Calculated properties

lanthanum copper oxyselenide (LaCuOSe) (space group P4/nmm), uniaxial strain ε = -2% along [100] by GGA-PBEsol -> c 8.737 Å, density 7.135 g/cc, average nearest-neighbor distance ⟨d_NN⟩ 2.404 Å, minimum first-shell distance around Cu 2.471 Å, distance from copper to the furthest atom in its first coordination sphere 2.488 Å, average transverse strain 0.652 % [expt.: unstrained LaCuOSe (P4/nmm): a = 4.067, c = 8.801 Å]
Ti2NbC2N (space group I4mm), uniaxial strain ε = -4.5% along [100] by GGA-PBEsol -> c 13.05 Å, density 6.347 g/cc, average nearest-neighbor distance ⟨d_NN⟩ 2.114 Å, minimum first-shell distance around N 2.117 Å, distance from nitrogen to the furthest atom in its first coordination sphere 2.235 Å, average transverse strain 1.095 %
NaCuO (space group I4/mmm), uniaxial strain ε = +3% along [100] by GGA-PBE -> c 4.723 Å, density 3.578 g/cc, average nearest-neighbor distance ⟨d_NN⟩ 2.031 Å, minimum first-shell distance around O 1.855 Å, distance from oxygen to the furthest atom in its first coordination sphere 1.857 Å, average transverse strain -0.877 % [expt.: unstrained NaCuO (I4/mmm): a = 8.87, c = 4.67 Å (diffraction)]
Nb5C2N3 (space group R-3m), (10-10) in-plane biaxial strain of +1% by GGA-PBE -> c 39.19 Å, density 7.897 g/cc, average nearest-neighbor distance ⟨d_NN⟩ 2.205 Å, minimum first-shell distance around C 2.181 Å, distance from carbon to the furthest atom in its first coordination sphere 2.197 Å, out-of-plane strain normal to (10-10) -0.743 %
LuNbC2 (space group R-3m) by GGA-PBEsol (remark: doubtful) -> c 16.26 Å, mean bond length between the Lu site and its 6 nearest neighbours 2.384 Å
Ru2CoNi (space group R-3m), (11-20) in-plane biaxial strain of -1.2% by GGA-PBEsol -> c 24.54 Å, density 11.27 g/cc, average nearest-neighbor distance ⟨d_NN⟩ 2.512 Å, minimum first-shell distance around Co 2.503 Å, distance from cobalt to the furthest atom in its first coordination sphere 2.605 Å, out-of-plane strain normal to (11-20) 0.799 %
BiVC2 (space group P63mc) by PBE+D3(BJ) (remark: doubtful) -> c 13.63 Å
KLaNb2O6 (space group P4/mmm), (100) in-plane biaxial strain of -0.5% by GGA-PBE -> c 8.002 Å, density 5.771 g/cc, average nearest-neighbor distance ⟨d_NN⟩ 2.175 Å, minimum first-shell distance around O 1.991 Å, distance from oxygen to the furthest atom in its first coordination sphere 2.048 Å, out-of-plane strain normal to (100) 0.301 %